First-principles data

Within PBE, niobium substituting for tantalum (Nb_Ta) in TaWMo [I4mm, #107] (1 out of 9) (remark: doubtful: it includes the strain energy of another functional's geometry) is found to have an energy of substitution of 0.2 eV.
Within LDA, antimony substituting for niobium (Sb_Nb) in NbWO4 [P-6m2, #187] (1 out of 4) is found to have a near-Fermi-level density of states (DOS, window half-width ≈ 0.4 eV) of 0.265 states/eV per atom.
Within PBE+D3(BJ), ZrSnS3Se [P3m1, #156] is found to have a computed largest E_g near the Fermi energy of 0.533 eV and a computed HOMO-LUMO energy gap ΔE_HL of 0.533 eV.
Sn2Si3Ge5 [P3m1, #156] was studied in AM05, where its computed energy band gap equals 0.0 eV.
A (100)-oriented slab of LaGaAl (≈13-Å-thick layer, indices in the ordered crystal's lattice basis) was studied in PBE, where its a-axis length equals 4.325 Å, its b-axis lattice constant equals 7.643 Å, its ⟨d_NN⟩ equals 2.847 Å and its distance between the outermost atomic planes equals 10.89 Å.
A neutral magnesium vacancy (V_Mg) (site 1 of 2) in Mg3ZnO4 [Pmmm, #47] (32-atom simulation cell, with respect to the elemental phases) was studied in PBEsol, where its formation energy E_f equals 7.9 eV.
Within LDA, 3R-MoSSe [R3m] is found to have a computed energy band gap of 0.6 eV. Measurements on MoSSe (Janus 1H monolayer, P3m1) find an optical gap of 1.75 eV (monolayer, 77 K, photoluminescence).
Al5P3As2 [R3m] was studied in PBE, where its E_f equals -0.6 eV per atom.